Calculated properties

- AuCu2GaTe4 (Fmm2): HSE density of states within about 0.4 eV of the Fermi energy 0.458 states/eV per atom
- BiCu2ScSe4 (I-42m, No. 121): LDA me* 2.39 m₀
- C10H8BI2N2 (P-1): HISS calculated band-gap energy 0.00 eV
- CdIrRh6 (P4/mmm, No. 123): HSE compression modulus 254 GPa
- C5FeS5 (C2/c), at 6 GPa: LDA harmonic mean of the directional hole effective masses 1.054 m₀
- Ir3Ni (P4/mmm, No. 123), on the lattice of Pt3Ni: AM05 density of states within about 0.2 eV of the Fermi energy 1.327 states/eV per atom, avg. Fermi velocity vF 3.580 10⁵ m/s
- MoO8V2 (Cmm2, No. 35), -1% biaxial strain in the (010) plane: GW (G0W0@r²SCAN) calculated band-gap energy 1.97 eV
- AgCu5Ru2 (P3m1, No. 156), -3% uniaxial strain along [0001]: GGA-PBEsol V/N 12.5 A^3/atom
- germanium oxide (GeO2) (C2/m, No. 12): HSE V/N 21.9 A^3/atom; vs experimental value: GeO2 (P42/mnm): volume 9.23 Å³/atom (diffraction)
- CdPb2Se4Sn (Cmmm, No. 65): PET-MAD-S 1.6 (machine-learned potential) compression modulus 51 GPa
- Cd4HgTe5 (R3m, No. 160): r²SCAN+rVV10 harmonic mean of the directional hole effective masses 0.147 m₀
- Hf4RuRh (P4/mmm): PET-OMat-S (machine-learned potential) G_Hill 62.29 GPa, VRH-averaged elastic modulus E 164.2 GPa, elastic stiffness c11 253.0 GPa, elastic stiffness c12 107.6 GPa, elastic stiffness c13 108.1 GPa, elastic stiffness c33 206.0 GPa
- C9H8INO2S (P-1, No. 2), at 6 GPa: vdW-DF-cx calculated min. direct gap 2.615 eV
- wolframite-type nickel(II) molybdate: PBEsol+SOC largest atomic spin magnetic moment 1.512 μB, maximum magnitude of the site-projected orbital moment 0.155 μB; vs experimental value: NiMoO4 (C2/m): ordered moment 1.45 μB (for Ni, 1.5 K, neutron powder diffraction)
- Cu2NbO6V (R3, No. 146), -4.5% uniaxial strain along [0001]: GGA-PBEsol strain energy per atom 10.12 meV/atom, uniaxial normal stress (compression negative) -6.423 GPa
- Sc2Se3 (Fddd), +1.5% uniaxial strain along [001]: r²SCAN lattice constant a 7.696 Å, cell parameter along the b axis 10.87 Å, cell length c 23.45 Å, ρ_calc 4.425 g cm⁻³, mean nearest-neighbor separation 2.694 Å, d_min(Se–first shell) 2.689 Å; vs experimental value: Sc2Se3 (Fddd): a = 7.668, b = 10.846 Å (diffraction cell quoted from ICSD 651804, on the paper's own axes); unstrained Sc2Se3 (Sc2S3 type, orthorhombic, Fddd): density 4.55 g/cm³ (298 K)
- BeCaP2Se3Te3 (P1, No. 1): PET-MAD-S 1.6+D3(BJ) (machine-learned potential) compression modulus 19 GPa
- stannite-type CZGS, +1% uniaxial strain along [001]: PET-OMat-S (machine-learned potential) strain energy per atom 0.360 meV/atom, uniaxial normal stress (compression negative) 0.609 GPa
- CdSeTeZn (R3m, No. 160): LDA (remark: without LO-TO splitting) ω_max(Γ) 202 cm-1
- Hg6S4SeTe (P3m1, No. 156), -3% uniaxial strain along [11-20]: r²SCAN strain energy per atom 2.991 meV/atom, uniaxial normal stress (compression negative) -1.189 GPa
- ludlamite (Fe3H8O12P2): HSE calculated band-gap energy 4.05 eV
- BaCd3O4 (Cmmm, No. 65): OFR2 density of states within about 0.2 eV of the Fermi energy 0.133 states/eV per atom
- Li2Nb2O7Pb (I4/mmm, No. 139): r²SCAN V/N 11.8 A^3/atom
- pyrite-type lead(IV) oxide, +3% uniaxial strain along [111], other dimensions held: GAM strain energy per atom 6.515 meV/atom, uniaxial normal stress (compression negative) 5.320 GPa
- FeSbTe (P21/c, No. 14), +0.75% uniaxial strain along [100]: HSE V/N 20.0 A^3/atom
- Al3In3S2Te4 (Cm, No. 8): HSE06+D3(BJ) calculated band-gap energy 1.91 eV
- BaRb2S4Zn2 (C2/m, No. 12): r²SCAN minimum optical phonon frequency ω_min at the Γ point (imaginary modes negative) 46.32 cm-1
- BCuHgS4Zn (I-4, No. 82): PET-OMAD-S (machine-learned potential) enthalpy of formation -0.45 eV atom⁻¹
- SrBi2O4 (C2/m), at 3 GPa: PET-OMAD-S+D3(BJ) (machine-learned potential) V/N 15.6 A^3/atom
- Ga2AlBP3Sb (P3m1), +1.5% biaxial strain in the (0001) plane: GGA-PBEsol V/N 20.2 A^3/atom
- silver disilicate (Ag6Si2O7) (P2/c, No. 13), +1.5% uniaxial strain along [010]: PET-MAD-S 1.6 (machine-learned potential) strain energy per atom 0.499 meV/atom, uniaxial normal stress (compression negative) 0.728 GPa
- δ-GaSe (P63mc), -1.2% uniaxial strain along [1-100]: PET-OMAD-S+D3(BJ) (machine-learned potential) strain energy per atom 0.872 meV/atom, uniaxial normal stress (compression negative) -1.063 GPa